* 3C-SiC in F-43m, (1 1 0) surface plane, 4.6 Å thick hydrogen-passivated film: DFT (PBEsol) film thickness t between the outermost non-hydrogen atom centers 3.053 Å, shortest distance between non-H atoms 1.868 Å
* tetragonal Ti2CN in P4/mmm, (1 1 0) surface plane, 8.5 Å slab: DFT (PBE) work function Φ 3.45 eV
* SnSi2 in I4/mmm, (110) surface, 11.8 Å film: vdW-DF-cx (remark: doubtful: the k-mesh, or the interpolation on it, may be too coarse) electronic DOS in a window of about ±0.2 eV centered on the Fermi energy 0.421 states/eV per atom
* orthorhombic Ni5CuAl6 in Cmmm: DFT (PBEsol) formation energy -0.61 eV atom⁻¹
* ZB GaAs, (1 1 0) surface plane, 8.1 Å slab: DFT (PBE) E_surf 0.56 J/m²; vs experiment: surface energy = 0.86 J/m² (zinc-blende, (110) face)
* orthorhombic Zn4SeTe3 in Amm2, neutral Va_Te (site 2 of 2), pure-element reservoirs, 32-atom supercell: PW91 (remark: doubtful: it includes the strain energy of another functional's geometry) defect formation enthalpy ΔH_f 2.72 eV
* monoclinic LaY3Ge2I4 in Pm: PBE+D3(BJ) density 5.344 g/cm^3, mean nearest-neighbour distance 3.004 Å, unit-cell parameter a 7.347 Å, cell parameter along the b axis 4.259 Å, c lattice constant 10.79 Å, ∠(a, c) of the conventional cell 103.1 deg
* rhombohedral Cd5S4Se in R3m, (11-20) surface plane, 6.3 Å slab: HSE06@PBE ionization potential (IP) 6.48 eV
* InSb, slab cut parallel to the (110) plane, roughly 9 Å in thickness, outermost Sb sites occupied by P: hybrid DFT (HSE06) theoretical E_g (direct) 0.968 eV
* trigonal Cs2AgCrCl6 in P-3m1, neutral Va_Cl, calculated in a cell of 30 atoms: hybrid DFT (HSE06) (remark: doubtful) theoretical max. energy gap near E_F 2.391 eV
* LiNbO3-type GaFeO3: DFT (PBE) (remark: not the ground state) largest single-site spin moment (m_max) 4.029 μ_B; vs experiment: GaFeO3 (Pna21): ordered moment = 4.5 μB (for Fe, Fe2 site)
* rhombohedral InGaAsSb in R3m, neutral As_Sb, calculated in a cell of 28 atoms: DFT (PBE) electronic DOS in a window of about ±0.4 eV centered on the Fermi energy 0.108 states/eV per atom
* SnGe2Si3N8 in C2, In substituting for Si (site 2 of 2), 1 in 6: PBE+D3 (remark: doubtful: it includes the strain energy of another functional's geometry) energy of substitution 4.39 eV
* rhombohedral SnAl2GeO6 in R3: DFT (PBEsol) formation energy -2.16 eV atom⁻¹
* fluorite-type AuGa2, (1 1 1) surface plane, 3.6 Å slab: DFT (PBE) (remark: doubtful) electronic DOS in a window of about ±0.2 eV centered on the Fermi energy 0.362 states/eV per atom
* trigonal NiAgAl3 in P3m1: MACE-MPA-0 (machine-learned potential) mixing energy relative to Ag2Al3 and Ni2Al3 in the P-3m1 structure 14.45 meV atom⁻¹